Simulation summary

SrMgPt [Pnma] | r2SCAN meta-GGA | net magnetization 0.00 μB/atom
Ti3Ir2PdGa3 [P-62m, no. 189] | r2SCAN meta-GGA | net magnetization 0.00 μB/atom
SrAgO2 [P4/mmm, no. 123] | r2SCAN meta-GGA | net magnetization 0.00 μB/atom
Y3MgRu2 [P4/mmm, no. 123] | r2SCAN+rVV10 | ΔHf -0.29 eV atom⁻¹
lanthanum oxide chloride (LaOCl) [P4/nmm, no. 129], temperature: 300 | Boltzmann equation in PET-MAD, on a structure that the potential relaxed and DFT didn't | fractional contribution of the wave-like channel to κph at T = 300 K from the BTE using a machine-learning potential (MLP) 2 % | relative weight of the four-phonon channel in the scattering of phonons that carry heat, from MLIP-based Boltzmann transport at 300 K 8 % | phonon mean free path at which the normalized cumulative κL reaches 0.5 (BTE with an MLFF, T = 300 K) 16.6 nm
caesium silver antimony bromide double perovskite [Fm-3m, no. 225] | r2SCAN+rVV10 | volumetric mass density 4.69 g/cm^3 | signed distance to the hull of all other phases (positive above) -4 meV atom⁻¹ | energy of cohesion 2.88 eV atom⁻¹
tantalum monoboride (TaB) [Cmcm, no. 63] | PBEsol, at 300 K with vibrations | PBEsol volume at 300 K including vibrational effects 11.18 A^3/atom; vs experimental value: volume 11.21 Å³/atom (diffraction)
K2HfAs2O6 [R-3m, no. 166] | r2SCANh | computed Eg^dir 5.05 eV | computed energy gap including spin-orbit interaction 4.63 eV | volumetric mass density 4.89 g/cm^3
MgRh2Tl [Fm-3m] | DFT (PBEsol) | intrinsic resistivity at 300 K 5.3 uOhm cm
PtSnS [R3, no. 146] | r2SCAN meta-GGA | computed EP at the smallest direct gap 0.32 eV | computed energy of the absorption threshold above the fundamental gap 0.32 eV
molybdic anhydride (MoO3) [Cm, no. 8] | r2SCAN+D4 (remark: or more) | electron effective mass in the heaviest direction 50 m_0 | maximum eigenvalue of the hole effective-mass tensor 50 m_0
cadmium orthosilicate (Cd2SiO4) [I4/mmm, no. 139] | HSE06 hybrid DFT | computed bandgap 2.39 eV
α-SnSe [Pnma] | HSE06 hybrid DFT | computed bandgap 1.19 eV; vs experimental value: band gap 0.88 eV (polycrystal, 95% dense, UV-Vis-NIR reflectance)
ZnGe2S3 [P3m1] | r2SCAN+rVV10 | cell volume per atom 20.8 A^3/atom
MgPtBi [F-43m, no. 216] | r2SCAN meta-GGA | ΔHf -0.60 eV atom⁻¹
NbSe2Br2 [P-1, no. 2] | HSE06 hybrid DFT | computed Eg^dir 1.91 eV
LiCd2BrCl4 [R3m, no. 160] | r2SCAN+D4 | ΔHf -1.49 eV atom⁻¹
Re4Tc [R-3m, no. 166], wavelength: 633, thickness: 10 | r2SCAN, from the optical spectrum | free-carrier plasma frequency ωp 6.38 eV
CaMgZr2N4 [R3m] | HSE06 hybrid DFT | computed Eg^dir 2.31 eV
NaCaP [F-43m, no. 216] | r2SCAN+rVV10 | volumetric mass density 2.04 g/cm^3 | signed distance to the hull of all other phases (positive above) -42 meV atom⁻¹ | energy of cohesion 3.29 eV atom⁻¹
PtGeTe3 [R3m, no. 160] | optB86b-vdW | net magnetization 0.00 μB/atom
YNi2P2 [I4/mmm, no. 139] | DFT (PBEsol) | intrinsic resistivity at 300 K 16.0 uOhm cm
indium monoantimonide (InSb) | DFT (PBEsol) | volumetric mass density 5.67 g/cm^3 | DOS at the Fermi level 0.00 per eV per atom; vs experimental value: density 5.78 g/cm³ (cubic)
chromium dichloride (CrCl2) [P4_2/mnm, no. 136], gap: HSE06, wavelength: 589, thickness: 500 | r2SCAN+rVV10 with independent particles and HSE06's gap, at long wavelengths | independent-particle refractive index in the long-wavelength limit 1.90 | zero-frequency birefringence at the independent-particle level 0.032